Simulation summary

AgAl₃ (101) in P4/nmm, #129 (11.3 Å thick layer) was studied in DFT (PBEsol) (remark: doubtful), where its average DOS within approximately ±0.2 eV of the Fermi level equals 0.372 states/eV per atom. Within HSE06 hybrid DFT, Ta₂WMo₈ (001) in C2/m, #12 (20.5 Å thick layer) is found to have an average DOS within approximately ±0.2 eV of the Fermi level of 0.513 states/eV per atom. W substituting for Sn in rock-salt SnTe in Fm-3m (1 in 16) was studied in DFT-LDA (remark: doubtful: it includes the strain energy of another functional's geometry), where its substitution energy E_sub equals 3.85 eV. Experimentally, CaTiF5 (C2/c) has b = 6.614 Å (single crystal, X-ray diffraction, on the paper's own axes). Within r2SCAN meta-GGA, CaTiF5 in C2/c is found to have an a-axis length of 9.077 Å, a b-axis lattice constant of 6.605 Å and a length of lattice vector c of 7.662 Å.